DFT results

Ba₆Ni₅O₁₅ (R32, No. 155), ε_biax = +2% in the (101̄0) plane; AK13; net moment: 0.1 μB per atom
ZrIr2Si2 (I4/mmm); DFT (PBEsol); bulk modulus: 229 GPa
cobalt monoboride (I4₁/amd, No. 141), ε_biax = -1% in the (001) plane; r2SCAN meta-GGA; volume: 8 Å³ per atom [experiment: unstrained CoB (Pnma): volume 7.86 Å³/atom (diffraction)]
NiCuCl6 (R-3); PBEsol+SOC; density of states within about 0.2 eV of the Fermi level: 1.108 states/eV per atom
Cs₂PSbZn₂ (P6̄m2, No. 187), ordered P6̄m2 structure with 0% unlike-atom pairs; r2SCAN meta-GGA (remark: doubtful: the gap is so narrow that the bands may be crossed or inverted); theoretical band gap: 0.0 eV
Ca₈Co (Fm3̄m, No. 225); PET-OMat-S (machine-learned potential); longitudinal speed of sound in a polycrystal: 3.966 km/s; transverse speed of sound in a polycrystal: 1.955 km/s; elastic Debye temperature: 194.6 K
C₂H₆Hg (P2₁/c, No. 14); HSE06+D3; lattice constant a: 4.039 Å; lattice constant b: 7.866 Å; lattice constant c: 7.309 Å; density: 3.783 g/cm³; mean distance to the nearest neighbour: 1.204 Å; β of the conventional cell: 119.3 °
As₄BGa₃ (Cm, No. 8); GFN1-xTB (tight binding); elastic Debye temperature: 316.6 K